Computed values

When Fe2Se3 (Imm2, No. 44) is calculated with r2SCAN, the average volume per atom is 24.5 A^3/atom.
When Ni3TiO5 (P1) is calculated with r2SCAN+U, the average volume per atom is 9.8 A^3/atom.
When NiCu2GeP4 (P1, No. 1) is calculated with r2SCAN+rVV10, the average volume per atom is 15.5 A^3/atom.
We ran r2SCAN+rVV10 on CdAt2 (P42/nmc) and found that its average volume per atom is 43.5 A^3/atom.
We ran r2SCAN on AgHgF2 (I4/mmm, No. 139) and found that its average volume per atom is 16.1 A^3/atom.
When Ba2BiCoO5 (Pna2_1, No. 33) is calculated with r2SCAN+U, the average volume per atom is 17.2 A^3/atom.
When MoBe4C3 (P6_3/mmc, No. 194) is calculated with r2SCAN, the average volume per atom is 7.5 A^3/atom.
We ran r2SCAN on Al3NbO6 (Cmcm, No. 63) (non-spin-polarized) and found that its average volume per atom is 9.9 A^3/atom.
We ran r2SCAN on Zn2In2NbN5 (P21) and found that its average volume per atom is 13.7 A^3/atom.
We ran r2SCAN+rVV10 on Cd2AsSe4F (P-3m1, No. 164) and found that its average volume per atom is 22.6 A^3/atom.
We ran r2SCAN+U on Be2VO4 (Cmce, No. 64) and found that its average volume per atom is 8.1 A^3/atom.
Measurements on BeCl2 (Ibam) find a volume of 22.58 Å³/atom (diffraction). We ran r2SCAN on alpha-BeCl2 and found that its average volume per atom is 23.7 A^3/atom.